| formula | space group | system | theory | remark | result | experiment |
|---|---|---|---|---|---|---|
| tetragonal Ba₂ZrTiO₆ | P4/mmm, no. 123 | - | PET-MAD-S 1.6 (machine-learned potential) | - | volume 13.8 Å³/atom | - |
| rhombohedral ScBi₂AlO₆ | R3, no. 146 | - | GGA-PBE | - | calculated band gap 2.97 eV | - |
| B2 rubidium bromide | - | lattice fixed to that of CsBr | PBE+D3(BJ) | without LO-TO splitting | highest zone-center phonon 46 cm-1 | RbBr (Fm-3m): highest zone-centre phonon 88 cm⁻¹ (film, far-infrared transmission) |
| trigonal Ge₂Si | P3m1, no. 156 | uniaxial strain ε = -1.5% along [112̄0] | GGA-PBEsol | - | calculated band gap 0.17 eV | - |
| hexagonal InCuGa₂O₄ | P6̄m2, no. 187 | - | PBE+U | - | volume 12.3 Å³/atom | - |
| monoclinic Ge₄S₂SeTe | Pm, no. 6 | - | rev-vdW-DF2 | - | volume 23.6 Å³/atom | - |
| tetragonal SrPbTi₂O₆ | I4̄2m, no. 121 | - | GGA-PBEsol | doubtful | electron effective mass 0.62 m_e | - |
| GeSiO4 | Pmn21 | +1.6% biaxial strain in the (001) plane | rigid-ion Morse (force field) | - | energy relative to the unstrained cell 7.707 meV/atom; mean in-plane stress, positive in tension 8.590 GPa | - |
| tetragonal CaPbNb₂O₆ | P4/mmm, no. 123 | - | SevenNet-l3i5 (machine-learned potential) | - | elastic constant C44 32.41 GPa; Poisson's ratio (Hill average) 0.336; longitudinal speed of sound in a polycrystal 6.107 km/s; transverse speed of sound in a polycrystal 3.034 km/s; elastic Debye temperature 425.3 K | - |
| trigonal Sn₄C₉Si₃ | P3m1, no. 156 | pressure: 6 GPa | rev-vdW-DF2 | - | density of states within about 0.4 eV of the Fermi level 0.165 states/eV per atom | - |
| rock-salt TiN | Fm-3m | - | optB88-vdW | - | elastic constant C44 166.9 GPa; Poisson's ratio (Hill average) 0.228; longitudinal speed of sound in a polycrystal 10.08 km/s; transverse speed of sound in a polycrystal 5.984 km/s; elastic Debye temperature 927.4 K | C44 163 GPa (cubic), Poisson's ratio 0.222 (ceramic, hot isostatically pressed at 180 MPa, about 99.3% dense, vibrating discs), longitudinal speed of sound 9.4 km/s (Brillouin scattering), transverse speed of sound 5.72 km/s (Brillouin scattering), Debye temperature 650 K |
| InB3N4 | P-6m2 | - | r²SCAN | - | density of states within about 0.2 eV of the Fermi level 0.081 states/eV per atom | - |
| α-zirconium monosilicide | Pnma, no. 62 | (001) in-plane biaxial strain of +3% | r²SCAN | - | volume 18.5 Å³/atom | unstrained ZrSi (Pnma): volume 17.41 Å³/atom (diffraction) |
| rhombohedral Pd₅InSn | R3m, no. 160 | - | GGA-PBEsol | - | density of states within about 0.2 eV of the Fermi level 0.521 states/eV per atom | - |
| monoclinic Ti₂MoPtSi₄ | Pm, no. 6 | - | GGA-PBEsol | - | volume 14.4 Å³/atom | - |
| trigonal W₃TiS₅Se₃ | P3m1, no. 156 | - | r²SCAN | doubtful: it includes the strain energy of another functional's geometry | formation energy -0.89 eV/atom | - |
| tetragonal PbZnSnSe₄ | I4̄, no. 82 | uniaxial strain ε = +2% along [001] | GGA-PBEsol | - | volume 30.7 Å³/atom | - |
| rhombohedral TiTaNb₂Co₈ | R3m, no. 160 | (0001) in-plane biaxial strain of +1.5% | GGA-PBEsol | - | density of states within about 0.4 eV of the Fermi level 1.483 states/eV per atom; energy relative to the unstrained cell 8.042 meV/atom; mean in-plane stress, positive in tension 7.140 GPa | - |
| orthorhombic ordered Sn₀.₅Ge₀.₅Se | Pmn2₁, no. 31 | (010) in-plane biaxial strain of +1.6% | rev-vdW-DF2 | - | hole mass (harmonic mean over directions) 0.262 m_e; energy relative to the unstrained cell 3.031 meV/atom; mean in-plane stress, positive in tension 1.218 GPa | - |
| monoclinic Ca₆AuIn | C2/m, no. 12 | - | GGA-PBEsol | - | density of states within about 0.2 eV of the Fermi level 1.010 states/eV per atom | - |
| orthorhombic ReBiO₄ | Cmcm, no. 63 | uniaxial strain ε = -1% along [001] | PET-MAD-S 1.6 (machine-learned potential) | - | energy relative to the unstrained cell 0.737 meV/atom; uniaxial stress, positive in tension -1.810 GPa | - |
| hexagonal ordered Ta₀.₅Nb₀.₅Co₃ | P6̄m2, no. 187 | - | GGA-PBE | - | density of states within about 0.2 eV of the Fermi level 0.903 states/eV per atom | - |
| tetragonal VMoS₅ | I4mm, no. 107 | - | GGA-PBE | - | lattice constant a 6.244 Å; lattice constant c 10.95 Å; density 2.390 g/cm³; mean distance to the nearest neighbour 2.215 Å | - |
| GeSi5N8 | I-4 | +3% biaxial strain in the (001) plane | MACE-MPA-0 (machine-learned potential) | - | volume 10.3 Å³/atom | - |